First-principles data

1. In5GaN6 (space group P31m), (10-10) surface, 5.2 Å film: HSE calculated band gap 1.16 eV
2. hexagonal RbSrCO₃F (space group P6̄m2), (112̄0) face, slab thickness = 7.9 Å: r²SCAN average nearest-neighbour interatomic distance 1.841 Å, distance between the top and bottom atomic planes of the slab 7.409 Å, shortest interatomic distance d_min 1.263 Å
3. rock-salt lead monoselenide: AM05 longitudinal sound speed in the polycrystalline material 3.297 km s⁻¹, transverse sound velocity vt of the polycrystalline aggregate 1.879 km s⁻¹, Debye temperature from elastic constants 201.6 K; vs experiment: longitudinal speed of sound 3220 m/s, or 3.22 km/s (NaCl type), transverse speed of sound 1750 m/s (300 K, ultrasonic pulse-echo), Debye temperature 144 K
4. TaVO5 (space group P2/m): PET-OMAD-S (machine-learned potential) atomic volume 15.9 A^3/atom; vs experiment: TaVO5 (Pnma): volume 16.19 Å³/atom (diffraction)
5. hexagonal close-packed titanium, (0001) face, slab thickness = 4.6 Å: r²SCAN specific surface energy 2.08 J/m²; vs experiment: Ti (P63/mmc): mean surface energy 1.7 J/m²
6. monoclinic ordered BeBr₁.₅Cl₀.₅ (space group Cm): r2SCAN+D3(BJ) atomic volume 25.4 A^3/atom
7. cubic Rb₂PbCl₆ (rubidium hexachloroplumbate(IV)) (space group Fm3̄m), neutral vacancy on the Rb sublattice, vs. pure elements, 36 atoms/cell: PET-OMat-S (machine-learned potential) (remark: doubtful: the cell's symmetry or starting geometry may have kept it from a lower structure) ΔEf 4.95 eV
8. beta-zirconium chloronitride, two-dimensional crystal, 1 layer thick: HSE calculated band gap 2.90 eV; vs experiment: bulk ZrNCl (R-3m): band gap 3.0 eV
9. GeBi2Te4 (space group R-3m), sheet, 1 layer: GGA-PBE calculated band gap 0.98 eV; vs experiment: bulk GeBi2Te4 (R-3m): band gap 0.18 eV
10. wurtzite ZnTe (space group P63mc), (11-20) surface, 6.4 Å film: HSE06@PBE VBM depth below vacuum 5.92 eV; vs experiment: ZnTe (F-43m): ionisation energy 5.79 eV
11. monoclinic Hf₅N₅O₂ (space group C2/m), neutral vacancy on the N sublattice (site 2 of 3), vs. pure elements, 36 atoms/cell: r²SCAN (remark: doubtful: it includes the strain energy of another functional's geometry) ΔEf 3.89 eV
12. tetragonal ordered Ba₀.₅Sr₁.₅CaMoO₆ (space group P4̄m2): GGA-PBE (remark: doubtful) harmonic average of the effective mass of holes over crystal directions 1.669 m₀
13. trigonal beryllium cadmium mercury selenide (BeCdHgSe₃) (space group P3m1), (112̄0) face, slab thickness = 4.1 Å: LDA electron affinity 4.01 eV
14. YC6 (space group P63/mmc), neutral C vacancy, 42-atom cell: GGA-PBEsol DOS near EF (about ±0.4 eV) 0.216 states/eV per atom
15. orthorhombic Pt-Ni-Al compound PtNiAl₂ (space group Pmmm), (110) face, slab thickness = 8.5 Å: LDA (VWN) (remark: doubtful: it includes the strain energy of another functional's geometry) specific surface energy 1.60 J/m²
16. Ti2GeSi3 (space group C2): GGA-PBEsol lattice parameter a 4.818 Å, lattice parameter b 8.274 Å, cell length c 4.907 Å, density ρ 4.919 g/cm3, average nearest-neighbour interatomic distance 2.544 Å, β (conventional cell) 119.3 degrees
17. diamond (carbon), neutral Li interstitial, vs. pure elements, 32 atoms/cell: r²SCAN ΔEf 8.67 eV
18. monoclinic yttrium scandium indium nitride (YSc₂InN₄) (space group P2/m), neutral In on the Sc site (site 1 of 2), vs. pure elements, 32 atoms/cell: GGA-PBE ΔEf 4.51 eV
19. ordered Hf₀.₅Ti₀.₅Se₂, Cl-on-Se substitution (next to 2 Hf and 1 Ti) in a sheet, 6.25% Cl-doped: GGA-PBE work function Φ 5.11 eV
20. rhombohedral ordered LiTa₀.₅Nb₀.₅O₃ (space group R3), neutral vacancy on the Ta sublattice, 40-atom supercell: r²SCAN M_tot per cell 5 Bohr magnetons, highest spin moment of any atom 0.857 Bohr magnetons
21. cubic ordered Al₀.₇₅In₀.₂₅As (space group P4̄3m): GGA-PBE density ρ 4.132 g/cm3, average nearest-neighbour interatomic distance 2.512 Å, lattice parameter a 5.839 Å, mean separation ⟨d⟩ between indium and its 4 closest neighbors 2.637 Å, mean separation ⟨d⟩ between aluminum and its 4 closest neighbors 2.494 Å
22. trigonal Al₂NP (space group P3m1), Cd-on-Al substitution (4-fold site), 1 in every 18, with -2% equibiaxial strain parallel to (0001) in the ordered crystal's frame: vdW-DF-cx calculated HOMO-LUMO energy gap ΔEHL 0.000 eV
23. monoclinic GeSi₃C₃Sn (space group Cm): GGA-PBEsol lowest q = 0 optical phonon frequency ν_opt (minus sign if imaginary) 149.4 cm⁻¹
24. MnP-type vanadium monoarsenide (space group Pnma), (100) face, slab thickness = 11.7 Å: GGA-PBE DOS near EF (about ±0.2 eV) 0.825 states/eV per atom
25. SiO2 (space group I-4), (110) surface, 18.8 Å film: GGA-PBE electron affinity 4.26 eV; vs experiment: SiO2 (amorphous): electron affinity 0.9 eV (298 K)
26. rhombohedral AlBAs₂ (space group R3m), (112̄0) face, slab thickness = 5.5 Å: GGA-PBE VBM depth below vacuum 4.26 eV
27. Hg2ZnTe3 (space group Imm2), (010) surface, 13.3 Å film: GGA-PBEsol electron affinity 4.09 eV
28. IrTe2 (space group C2/m): GGA-PBEsol DOS near EF (about ±0.4 eV) 0.255 states/eV per atom
29. HfSSe (space group P-3m1), Zr substituting for Hf (next to 6 S), 1 in 8: PBE0@PBE calculated maximum bandgap in the neighbourhood of the Fermi energy 1.822 eV, calculated HOMO-LUMO energy gap ΔEHL 1.822 eV
30. monoclinic CdBiS₂Br (space group C2/m), (100) face, slab thickness = 13.2 Å: r²SCAN electron affinity 4.28 eV
31. trigonal HfO₂ (hafnium(IV) oxide) (space group P3̄m1), two-dimensional crystal, 2L: LDA cleaving energy 0.11 J/m²
32. trigonal TiO₂ (titanium(IV) oxide) (space group P3₂21), (101̄1) face, slab thickness = 3.9 Å: GGA-PBEsol VBM depth below vacuum 7.47 eV; vs experiment: TiO2 (phase not stated): ionisation energy 7.3 eV